Simulation summary

We ran DFT (LDA) on zinc selenogallate (P-42m) (remark: without LO-TO splitting) and found that its maximum zone-center phonon frequency (no LO-TO splitting) is 274 cm-1. As measured, ZnGa2Se4 (alloy, I-42m) has a highest zone-centre phonon of 265.3 cm⁻¹ (Raman). When Ga3BNSb3 (Amm2) (on the lattice of Ga3BNAs3) is calculated with DFT-PBEsol, the wavenumber of the lowest-lying optical phonon at the Brillouin zone centre (negative if imaginary) is -56.15 cm-1.